Simulation summary

We ran r2SCAN+U on triclinic LuFe$_{2}$CrO$_{6}$ (space group P1) and found that its volume per atom is 11 Å3/atom.
We ran r2SCAN+rVV10 on triclinic FeSO$_{4}$·5H$_{2}$O (space group P$\bar{1}$) and found that its volume per atom is 8 Å3/atom.
When trigonal Sr$_{5}$Nb$_{4}$O$_{15}$ (space group P$\bar{3}$c1) is calculated with r2SCANh, the volume per atom is 13 Å3/atom. As measured, it has a volume of 13.30 Å³/atom (293 K, diffraction).
We ran r2SCAN+U+rVV10 on triclinic AgMnSbO$_{4}$F$_{2}$ (space group P$\bar{1}$) and found that its volume per atom is 11 Å3/atom.
When orthorhombic ordered GeSe$_{0.75}$S$_{0.25}$ (space group Pmn2$_{1}$) is calculated with r2SCANh, the volume per atom is 23 Å3/atom.
We ran r2SCAN+U on Ni2InGaO5 (space group P63/mmc) and found that its volume per atom is 11 Å3/atom.
When cubic NbO (niobium(II) oxide) (space group Pm$\bar{3}$m) is calculated with r2SCAN, the volume per atom is 12 Å3/atom. Measurements on it find a volume of 12.44 Å³/atom (diffraction).
When tetragonal NbO$_{2}$F (niobium dioxide fluoride) (space group I$\bar{4}$) is calculated with r2SCAN, the volume per atom is 15 Å3/atom.
We ran r2SCAN on Sr4TaP (space group P-3m1) and found that its volume per atom is 44 Å3/atom.
When RbKLiAlH6 (space group R-3m) is calculated with r2SCAN, the volume per atom is 13 Å3/atom.
We ran r2SCAN+rVV10 on half-Heusler HfOsTe and found that its volume per atom is 21 Å3/atom.
When orthorhombic Mn$_{3}$SiO$_{8}$ (space group Immm) is calculated with r2SCAN+U, the volume per atom is 9 Å3/atom.